DFT results

cubic Ba2ZnTeO6 (Fm-3m) by PBEsol => mass density 7.002 g/cm3, mean distance to the closest neighbouring atom 2.149 Å, lattice parameter a 8.116 Å, mean Te-site bond distance (CN = 6) 1.949 Å
tetragonal VZrTiN3 (I4mm) by PBEsol => mass density 6.399 g/cm3, mean distance to the closest neighbouring atom 2.053 Å, lattice parameter a 3.050 Å, cell length c 12.94 Å, mean V-site bond distance (CN = 6) 2.154 Å
tetragonal calcium magnesium dioxide (P4/mmm) by PBEsol => mass density 3.401 g/cm3, mean distance to the closest neighbouring atom 2.272 Å, Ca–neighbour distance averaged over the 6 closest atoms 2.274 Å, Mg–neighbour distance averaged over the 6 closest atoms 2.274 Å
antifluorite disodium sulfide by PBEsol => mass density 1.882 g/cm3, mean distance to the closest neighbouring atom 2.817 Å, lattice parameter a 6.507 Å, mean Na-site bond distance (CN = 4) 2.817 Å; vs expt.: density 1.856 g/cm³ (cubic, 287 K), a = 6.539 Å (antifluorite)
rhombohedral lunar caustic (R-3c) by PBEsol => mass density 4.439 g/cm3, mean distance to the closest neighbouring atom 1.496 Å, lattice parameter a 5.091 Å, cell length c 16.98 Å, mean Ag-site bond distance (CN = 6) 2.407 Å; vs expt.: a = 5.174, c = 17.018 Å (calcite type (NaNO3 structure), hexagonal cell, 483 K); AgNO3 (Pbca): density 4.3 g/cm³ (293 to 298 K)
hexagonal Cu2AgSn (P-6m2) by r2SCAN => mass density 8.282 g/cm3, mean distance to the closest neighbouring atom 2.540 Å, lattice parameter a 4.112 Å, cell length c 4.842 Å, mean Cu-site bond distance (CN = 8) 2.604 Å
cubic beryllium difluoride (Fm-3m) by r2SCAN => mass density 3.384 g/cm3, mean distance to the closest neighbouring atom 1.957 Å, min. NN distance for Be 1.957 Å; vs expt.: BeF2 (amorphous): density 1.986 g/cm³ (298 K)
rock-salt indium monoantimonide (Fm-3m) by PBEsol => mass density 7.143 g/cm3, mean distance to the closest neighbouring atom 3.018 Å, lattice parameter a 6.037 Å, min. NN distance for In 3.018 Å; vs expt.: InSb (F-43m): density 5.78 g/cm³ (300 K)
cubic ScPb3Se4 (Pm-3m) by PBEsol => mass density 7.673 g/cm3, mean distance to the closest neighbouring atom 2.984 Å, lattice parameter a 5.968 Å, Sc–neighbour distance averaged over the 6 closest atoms 2.984 Å, Pb–neighbour distance averaged over the 6 closest atoms 2.984 Å
antiperovskite La3AlN by PBEsol => mass density 5.979 g/cm3, mean distance to the closest neighbouring atom 2.722 Å, lattice parameter a 5.028 Å, mean Al-site bond distance (CN = 12) 3.555 Å; vs expt.: a = 5.09 Å (X-ray diffraction)
B2 LiHg by PBEsol => mass density 9.934 g/cm3, mean distance to the closest neighbouring atom 2.824 Å, lattice parameter a 3.261 Å, mean Hg-site bond distance (CN = 8) 2.824 Å; vs expt.: a = 3.29 Å (CsCl type, 298 K)
cubic TaTi3C4 (Pm-3m) by PBEsol => mass density 7.577 g/cm3, mean distance to the closest neighbouring atom 2.169 Å, lattice parameter a 4.338 Å, Ta–neighbour distance averaged over the 6 closest atoms 2.169 Å, Ti–neighbour distance averaged over the 6 closest atoms 2.169 Å